Calculated properties

YNi2Al3 in P6/mmm, no. 191, Si_Al defect (site 1 of 2), substitution level 1/18 | LDA | electronic DOS in a window of about ±0.4 eV centered on the Fermi energy 0.464 states/eV per atom
MoSn2 in I4/mcm, no. 140, Al_Sn defect, substitution level 1/16 | r²SCAN | electronic DOS in a window of about ±0.4 eV centered on the Fermi energy 0.474 states/eV per atom
Au4AgCu2Sn5 in P3m1, no. 156 | r2SCAN+SOC | electronic DOS in a window of about ±0.4 eV centered on the Fermi energy 0.367 states/eV per atom
α′-Ag3In in Pm-3m, no. 221, Ru_Ag defect, substitution level 1/24 | r²SCAN | electronic DOS in a window of about ±0.4 eV centered on the Fermi energy 0.353 states/eV per atom
ZrTiAu2In4 in Cmmm, no. 65 | GGA-PBEsol | electronic DOS in a window of about ±0.4 eV centered on the Fermi energy 0.479 states/eV per atom | alloy formation enthalpy from the P4/mmm parent compounds TiAuIn2 and ZrAuIn2 5.188 meV atom⁻¹
L12 TaRh3 in Pm-3m, no. 221, Y_Ta defect, substitution level 1/8 | GGA-PBEsol | electronic DOS in a window of about ±0.4 eV centered on the Fermi energy 0.660 states/eV per atom
Nb3Cr in Fm-3m, no. 225 | GGA-PBEsol | electronic DOS in a window of about ±0.4 eV centered on the Fermi energy 1.274 states/eV per atom
Au3Ag2 in I4/mmm, no. 139 | LDA | electronic DOS in a window of about ±0.4 eV centered on the Fermi energy 0.253 states/eV per atom
Pt2AgB in P21/m, Zn substituting for Ag, 1 in 8 | BLYP | electronic DOS in a window of about ±0.4 eV centered on the Fermi energy 0.264 states/eV per atom
Heusler TiCo2Al in Fm-3m | LDA | electronic DOS in a window of about ±0.4 eV centered on the Fermi energy 0.748 states/eV per atom | electron spin polarization in an energy window around EF 15.41 % | maximum local spin moment 0.361 Bohr magnetons; vs lab value: ordered moment = 0.35 μB (for Co)
AgBiF5 in C2/c, Hg substituting for Ag, 1 in 4 | r²SCAN | electronic DOS in a window of about ±0.4 eV centered on the Fermi energy 0.205 states/eV per atom
Ca4LaSe5 in I4/mmm, no. 139 | LDA | electronic DOS in a window of about ±0.4 eV centered on the Fermi energy 0.164 states/eV per atom
La2AuGa7 in P-4m2 | GGA-PBEsol | electronic DOS in a window of about ±0.4 eV centered on the Fermi energy 0.312 states/eV per atom
Cu3SbSe4 in I-42m | GGA-PBEsol | electronic DOS in a window of about ±0.4 eV centered on the Fermi energy 0.392 states/eV per atom
HfTi4W in Cmmm, no. 65 | HSE06 | electronic DOS in a window of about ±0.4 eV centered on the Fermi energy 0.827 states/eV per atom | alloy formation enthalpy from the Cmmm parent compounds Ti5W and Hf5W 11.38 meV atom⁻¹
SrRhGa3 in I4mm, no. 107, V_Ga× defect (5-fold site), cell size N_atoms = 25 | rev-vdW-DF2 | electronic DOS in a window of about ±0.4 eV centered on the Fermi energy 0.545 states/eV per atom
Sr3Zn8Ga3 in P-1, neutral Zn vacancy (9-fold site), 28-atom cell | r²SCAN | electronic DOS in a window of about ±0.4 eV centered on the Fermi energy 0.385 states/eV per atom
CaScTiPt2 in I-4m2, no. 119, Nb_Sc defect, substitution level 1/5 | r2SCAN+SOC | electronic DOS in a window of about ±0.4 eV centered on the Fermi energy 0.662 states/eV per atom
CoAlSi in F-43m, no. 216, Ga_Co defect, substitution level 1/8 | LDA | electronic DOS in a window of about ±0.4 eV centered on the Fermi energy 0.520 states/eV per atom
SrPdZnGe2 in I-4m2, In substituting for Pd, 1 in 5 | rVV10 | electronic DOS in a window of about ±0.4 eV centered on the Fermi energy 0.305 states/eV per atom
Sr2Pd3ZnSi4 in C222, no. 21, Pb_Si defect (site 3 of 3), substitution level 1/12 | HISS | electronic DOS in a window of about ±0.4 eV centered on the Fermi energy 0.307 states/eV per atom
Ti6Al2N in Fm-3m, no. 225, V_Al× defect, cell size N_atoms = 36 | HSE06 | electronic DOS in a window of about ±0.4 eV centered on the Fermi energy 0.736 states/eV per atom
HfPdCuIn in F-43m, no. 216 | HSE06 | electronic DOS in a window of about ±0.4 eV centered on the Fermi energy 0.290 states/eV per atom
Ta3W3Mo in Cm, no. 8, Bi_W defect (site 1 of 3), substitution level 1/12 | GGA-PBEsol | electronic DOS in a window of about ±0.4 eV centered on the Fermi energy 0.666 states/eV per atom
Ti3NSe in Cmcm, no. 63, Te_Se defect, substitution level 1/6 | LDA | electronic DOS in a window of about ±0.4 eV centered on the Fermi energy 0.660 states/eV per atom
D019 MoCo3, Au_Mo defect, substitution level 1/6 | r2SCAN+rVV10 | electronic DOS in a window of about ±0.4 eV centered on the Fermi energy 0.865 states/eV per atom | electron spin polarization in an energy window around EF -24.07 % | total spin moment per cell 16.48 Bohr magnetons | maximum local spin moment 1.350 Bohr magnetons
A15 Nb3Sn in Pm-3n, no. 223, Ca_Nb defect, substitution level 1/24 | HSE06 | electronic DOS in a window of about ±0.4 eV centered on the Fermi energy 0.751 states/eV per atom
TiNbWAl5 in P4/mmm, no. 123, Ge_Al defect (next to 6 Al, 2 Nb, 2 Ti and 2 W), substitution level 1/20 | rev-vdW-DF2 | electronic DOS in a window of about ±0.4 eV centered on the Fermi energy 0.579 states/eV per atom
CaAu2Al in P6_3/mmc, no. 194 | GGA-PBEsol | electronic DOS in a window of about ±0.4 eV centered on the Fermi energy 0.398 states/eV per atom
LaZr8 in I4/mmm, no. 139 | BEEF-vdW | electronic DOS in a window of about ±0.4 eV centered on the Fermi energy 1.457 states/eV per atom
D022 MoNi3, V_Ni× defect (site 1 of 2), cell size N_atoms = 36 | r2SCAN+rVV10 | electronic DOS in a window of about ±0.4 eV centered on the Fermi energy 0.771 states/eV per atom
A15 V3Sn, Mg_Sn defect, substitution level 1/8 | GGA-PBEsol | electronic DOS in a window of about ±0.4 eV centered on the Fermi energy 1.420 states/eV per atom